Computed values

natroxalate (Na2C2O4) / r2SCAN+rVV10 / volume 11.4 Å³/atom [observed: volume 11.71 Å³/atom (140 K, diffraction)]
SrNaP [P6_3/mmc, hexagonal] / DFT-r2SCAN / volume 25.2 Å³/atom
Rh2CaSi2 [I4/mmm, tetragonal] / DFT-r2SCAN / volume 16.6 Å³/atom
Ba2AsCl [I4_1/amd, tetragonal] / r2SCAN+rVV10 / volume 35.8 Å³/atom
Ni3SnP6 [P2/m] / DFT-r2SCAN / volume 15.0 Å³/atom
ZnRhSi [Pnma, orthorhombic], spin polarization neglected / DFT-r2SCAN / volume 14.3 Å³/atom
FeTlS2 [I-42d, tetragonal] / DFT-r2SCAN / volume 25.1 Å³/atom [observed: FeTlS2 (C2/m): volume 23.69 Å³/atom (diffraction)]
Be2Mg3Te5 [P2_1, monoclinic] / r2SCAN+rVV10 / volume 28.6 Å³/atom
GdLiRb2Cl6 [Fm-3m, cubic] / DFT-PBE / volume 29.1 Å³/atom
NiAs-type CoSe [P63/mmc] / DFT-r2SCAN / volume 15.7 Å³/atom [observed: volume 15.12 Å³/atom (diffraction)]
Ca2Y2Te5 [R-3m] / r2SCAN+rVV10 / volume 33.7 Å³/atom
K4SeS2 [R-3m, rhombohedral] / r2SCAN+rVV10 / volume 35.7 Å³/atom
AgSe2Br6 [P-1, triclinic] / r2SCAN+rVV10 / volume 30.3 Å³/atom
CoMnFeF6 [Cm] / r2SCAN+U / volume 12.5 Å³/atom
PtRb4C16Cl6 [Cm, monoclinic] / r2SCAN+rVV10 / volume 18.3 Å³/atom
MnPbO4 [I4_1md, tetragonal] / r2SCAN+U / volume 11.6 Å³/atom